DFT results

RhCo5 (P4/mmm, tetragonal) by r²SCAN+rVV10 → mean atomic volume 11.4 A^3/atom
K2CdCl2Br2 (I4/mmm, tetragonal), lattice parameters set to Rb2CdCl2Br2 values by PET-OMat-S+D3(BJ) (machine-learned potential) (remark: without LO-TO splitting) → highest phonon wavenumber at q = 0 (without LO–TO splitting) 240 cm-1
BaLaAu2Sn2 (P-3m1, trigonal) by MACE-MPA-0 (machine-learned potential) (remark: without LO-TO splitting) → highest phonon wavenumber at q = 0 (without LO–TO splitting) 138 cm-1
InGa2P2As (Cm, monoclinic) by r2SCAN → mean atomic volume 22.8 A^3/atom
TaNb4VC3 (P3m1, trigonal) by HSE06 → calculated band-gap energy 0.00 eV
CaZn2GaSi (I4mm, tetragonal) by PET-OMat-S (machine-learned potential) → minimum optical phonon frequency ω_min at the Γ point (imaginary modes negative) 78.45 cm-1
CaLaIrIn (Amm2, orthorhombic) by r2SCAN → ΔHf -0.59 eV/atom
FePt2Cd (P4/mmm, tetragonal) by PET-OMat-S (machine-learned potential) → elastic stiffness c44 65.12 GPa, VRH Poisson's ratio 0.338, longitudinal acoustic velocity (polycrystalline average) 3.948 km/s, isotropic aggregate VS 1.951 km/s, elastic Debye temperature θD 259.8 K
LuCu4In (F-43m, cubic) by HSE06 → ΔHf -0.33 eV/atom
Ga4AlN2As3 (R3m), +1% biaxial strain in the (0001) plane by PET-OMat-S (machine-learned potential) → strain energy per atom 1.717 meV atom⁻¹, average in-plane stress (tensile positive) 1.451 GPa
Fe8B3C (P422, tetragonal) by SCAN → magnetization M 1.52 μB/atom
HfO2 (P42/nmc) by SCAN+rVV10 → calculated minimum vertical band gap 5.335 eV [expt.: HfO2 (monoclinic, P21/c): smallest direct gap = 5.61 eV (powder, 300 K, diffuse reflectance)]
TiHfCAs (P6_3mc, hexagonal), lattice parameters set to TiNbCAs values by PBEsol → room-temperature resistivity 38.7 uOhm cm
TiRuAuPt (Pmmm) by r2SCAN (remark: doubtful) → electron-phonon coupling parameter 0.368, mean free path le of conduction electrons at room temperature 5.256 nm
Ba2YAgO4 (P4/mmm, tetragonal) by DD-r²SCANH → calculated band-gap energy 3.94 eV
Mg3BN3 (P4/mmm, tetragonal), under biaxial strain of -2% in the (001) plane by r2SCAN → strain energy per atom 8.808 meV atom⁻¹, average in-plane stress (tensile positive) -6.667 GPa
beta-TiCu3, -1% uniaxial deformation along [100] by EAM (force field) (remark: without LO-TO splitting) → highest phonon wavenumber at q = 0 (without LO–TO splitting) 292 cm-1
ordered Cs1.5K0.5Pb2O3 (R3, rhombohedral) by MACE-MPA-0 (machine-learned potential) → G_Hill 9.58 GPa, modulus of elasticity (Hill average) 24.53 GPa, max. Γ phonon freq. (computed cell) 551.6 cm-1, ΔE_mix vs. I213 K2Pb2O3 and I213 Cs2Pb2O3 4.262 meV atom⁻¹, VRH Poisson's ratio 0.281, longitudinal acoustic velocity (polycrystalline average) 2.301 km/s
Lu2Si2O7 (C2/m), at 4 GPa by PBE0-1/3 → calculated minimum vertical band gap 8.202 eV [expt.: Lu2Si2O7 (C2/m) at ambient pressure: optical gap = 7.15 eV (10 K, exciton peak in synchrotron VUV luminescence excitation)]
TeSe3O8 (Ama2, orthorhombic) by r²SCAN+D3(BJ) (remark: doubtful: the cell and its end members may not have kept one structure) → ΔE_mix vs. P42/mbc SeO2 and P42/mbc TeO2 2.987 meV atom⁻¹
ordered Sr0.5Ca0.5Cd2Se3 (C2, monoclinic) by r2SCAN → average electron effective mass 0.14 mₑ
Ni2AuGa (P4/mmm, tetragonal) by HSE06 → calculated band-gap energy 0.00 eV
TiRhAs (F-43m, cubic), under uniaxial strain of +2% in the [111] direction, other dimensions fixed by PBEsol → strain energy per atom 5.337 meV atom⁻¹, uniaxial stress (tension positive) 5.172 GPa
cubic BaOsO3 by CHGNet 0.3.0 (machine-learned potential) (remark: without LO-TO splitting) → highest phonon wavenumber at q = 0 (without LO–TO splitting) 436 cm-1